Boltzmann equation in r2SCAN+rVV10 predicts that InGeTe3 [R-3] (temperature: 300) has an average lattice thermal conductivity at 300 K (r2SCAN+rVV10) of 1.78 W/(m K), a lattice contribution to the thermal conductivity along the least conducting axis at 300 K, calculated by solving the BTE with the r²SCAN functional of 0.72 W/(m K), a r2SCAN Boltzmann-transport lattice thermal conductivity anisotropy (highest/lowest direction) at 300 K of 3.21, a mean relative phonon linewidth at 300 K (BTE, r2SCAN) of 2.64 % and an off-diagonal fraction κOD/κL at 300 K (BTE, r2SCAN) of 5.66 %. Experimentally, it has a thermal conductivity of 0.75 W/(m K) (polycrystal, 95% dense, 295 K, laser flash).
r2SCAN+rVV10 gives half-Heusler BiNiEr [F-43m] an E_form of -0.78 eV atom⁻¹.
r2SCAN gives the (010) face of In2PdCa [Cmcm] an electron work function of 3.04 eV.
r2SCAN predicts that CuZn3InS5 [C2221] (temperature: 300) has a lattice thermal conductivity along the c axis at 300 K (BTE, r2SCAN) of 13.08 W/(m K).
r2SCAN+rVV10 gives zinc-blende InSb [F-43m] a min. mode Gruneisen parameter at Γ (wavenumbers over 50 cm⁻¹) of 1.37, a −∂ln ω/∂ln V of the highest-frequency phonon at Γ of 1.37, a pressure derivative of the highest Raman-active phonon frequency of 5.39 cm⁻¹ per GPa, a pressure derivative of the highest zone-centre vibrational frequency of 5.39 cm⁻¹ per GPa, a highest Γ-point phonon frequency without LO–TO splitting of 178 cm-1 and a bulk modulus from hydrostatic compression of 45 GPa. As measured, it has a highest zone-centre phonon of 179.5 cm⁻¹ (300 K, THz-TDS and far-FTIR reflectivity).
r2SCAN+rVV10 gives the (110) face of ZnNa2SiTe4 [I-42m] an ionization energy of 3.99 eV.
r2SCAN gives the (010) face of Na2Te2O7 [Imma] an ionization energy of 7.15 eV.
Boltzmann equation in r2SCAN, with In's mass set to 24.3 gives Mg3In2S6 [C2/m] (temperature: 300, grain: 20, mass of: In, mass: 24.3) an average lattice thermal conductivity at 300 K (BTE, r2SCAN) with the atomic mass of one element changed of 2.78 W/(m K), a lattice thermal conductivity along the most conductive direction at 300 K (BTE, r2SCAN, atomic mass of one element changed) of 3.38 W/(m K), a smallest principal component of the lattice thermal conductivity tensor at 300 K from the Boltzmann transport equation with r²SCAN and a modified mass for one element of 2.30 W/(m K), a ratio of maximum to minimum directional lattice thermal conductivity at 300 K from the Boltzmann transport equation with r2SCAN and an altered atomic mass for one element of 1.47, a direction-averaged κL at 300 K without isotope scattering (r2SCAN phonon BTE, modified atomic mass for one element) of 2.79 W/(m K) and a r²SCAN BTE mode-averaged phonon linewidth normalized by frequency at 300 K with mass substitution on one element of 3.98 %.
Boltzmann equation in r2SCAN+rVV10 gives In2SbP [I-42d] an off-diagonal fraction κOD/κL at 300 K (BTE, r2SCAN) of 0.90 %, a r2SCAN Boltzmann-transport lattice thermal conductivity anisotropy (highest/lowest direction) at 300 K of 1.06, a lattice contribution to the thermal conductivity along the least conducting axis at 300 K, calculated by solving the BTE with the r²SCAN functional of 12.87 W/(m K), a mean relative phonon linewidth at 300 K (BTE, r2SCAN) of 0.71 % and an isotropic average of the lattice thermal conductivity tensor at 300 K (Boltzmann transport, r2SCAN meta-GGA) of 13.39 W/(m K).
first-order quasi-harmonic phonons in HSE06 (with r2SCAN's k-mesh correction) predicts that Ti3AlC2 [P63/mmc] has a HSE06 equilibrium volume at 300 K with phonon contributions of 12.62 A^3/atom and a fraction of the positive expansion contribution compensated by NTE modes (mode Grüneisen parameter γi < 0) at 300 K, calculated with HSE06 of 0.00 %.
r2SCAN predicts that B2 FeTi has an E_form of -0.23 eV atom⁻¹. Experiment gives FeTi (Pm-3m) a formation enthalpy of -45 kJ/mol (298 K, solution calorimetry in liquid Al).
r2SCAN+rVV10 predicts that the (001) face of stannite ZnAg2GeS4 (remark: may be polar) has a surface energy of 1.34 J/m2.
Meep, on r2SCAN gives In3Y9O2 [P-3m1] an extinction ratio of the wire grid at 365 nm of 17.7 dB and an optical transmission through the wire-grid polarizer (WGP) at 365 nm of 63 %.
Boltzmann equation in r2SCAN+U predicts that VZn2O4 [Imma] (remark: without scattering by spins) has a r2SCAN+U Boltzmann-transport phonon thermal conductivity anisotropy factor (highest/lowest direction) at T = 300 K of 1.50, a smallest principal value of the lattice thermal conductivity tensor at 300 K from the Boltzmann transport equation with r²SCAN+U of 5.78 W/(m K) and a κl,avg at T = 300 K from r²SCAN+U of 6.84 W/(m K).
r2SCAN predicts that Al3Co4Ti [R-3m] has a density ρ of 6.39 g/cm^3, an E_compound − E_competing phases of 20 meV per atom, a cohesive energy of 4.85 eV atom⁻¹ and a total DOS at the Fermi energy of 0.31 per eV per atom.
r2SCAN+rVV10 predicts that the (110) face of Ba3O2 [I41md] has a surface energy of 0.34 J/m2.